formula & space group & system & experimental value & functional & remark & mean atomic volume [Å^3/atom] \\
\hline
1T-SnSe2 & - & under an applied pressure of 3 GPa & SnSe2 (P-3m1) at ambient pressure: volume = 25.74 Å³/atom (diffraction) & LDA & - & 23.4 \\
orthorhombic SrSnO3 & Imma & - & SrSnO3 (Pnma): volume = 13.13 Å³/atom (diffraction) & r²SCAN & doubtful & 13.3 \\
Ti2Ru4PtAl3 & R3m & - & - & LDA & - & 13.5 \\
orthorhombic ordered Ba0.5Sr0.5O & Imma & atomic ordering with C2/m symmetry & - & rigid-ion Morse (force field) & - & 18.9 \\